r2SCAN+D3(BJ) predicts that LiGeNO (Pmmn) has an ε_s of 20.
rMS-RPBEl gives TiNbC2 (titanium niobium carbide) (P-6m2) a cell volume per atom of 13 Å³ per atom.
MACE-MPA-0 (machine-learned potential) gives A15 RhNb3 (under biaxial strain of -1% in the (111) plane) (remark: without LO-TO splitting) an ω_max(Γ) of 259 cm^-1.
PET-OMat-S (machine-learned potential) predicts that the Ni-Pb compound Ni3Pb (I4/mmm) has a cell volume per atom of 14 Å³ per atom.
DFT-PBEsol predicts that Na2Ga2S3Se (C2) has a conduction-band effective mass of 0.25 mₑ.
r2SCAN+SOC gives Ag2HgSnS4 (silver mercury tin sulfide) (I-42m) (+0.5% [001] uniaxial strain) a cell volume per atom of 25 Å³ per atom.
DFT-PBEsol predicts that Al2InSbAs2 (P3m1) has a Θ_D (elastic) of 287.6 K.
DFT (LDA) gives NaSr2CsCl6 (sodium strontium cesium chloride) (R3) (using the NaSr2TlCl6 cell parameters) a calculated E_g (direct) of 4.793 eV.
DFT-PBEsol predicts that the Ni-Pt compound NiPt (R-3m) (+2.25% equibiaxial strain in (10-10), other strain components zero) has a density of states N(E) averaged over approximately E_F ± 0.2 eV of 1.539 states/eV per atom, a mean Fermi velocity ⟨v_F⟩ of 3.219 10⁵ m/s, a spin polarization around the Fermi energy of -67.72 %, a largest on-site spin moment of 0.796 Bohr magnetons, a ΔE vs. the undeformed cell of 22.12 meV per atom and an average in-plane normal stress (+ tensile, − compressive) of 11.27 GPa. In the lab, unstrained Ni0.5Pt0.5 (alloy, Fm-3m) shows an ordered moment of 0.28 μB (for Ni, magnetic diffuse neutron scattering).
DFT-r2SCAN predicts that the Nb-Mo-In compound Nb2MoIn9 (Fmmm) has a density of states N(E) averaged over approximately E_F ± 0.4 eV of 0.307 states/eV per atom, a spin polarization around the Fermi energy of 34.93 %, an ω_max(Γ) of the simulation cell of 190.1 cm^-1, a largest on-site spin moment of 0.903 Bohr magnetons and a mixing energy relative to MoIn3 and NbIn3 in the I4/mmm structure of 13.06 meV per atom.
PET-OMAD-S (machine-learned potential) predicts that Al2In5P4As3 (R3m) has a G_VRH of 29.95 GPa, a Hill-averaged Young's modulus of 77.56 GPa, a stiffness matrix element C11 of 109.1 GPa, a stiffness matrix element C12 of 42.53 GPa, a stiffness matrix element C13 of 35.71 GPa and a stiffness matrix element C33 of 120.3 GPa.
DFT-HSE06 predicts that RbInSe (Cmcm) has an E_f of -0.9 eV/atom.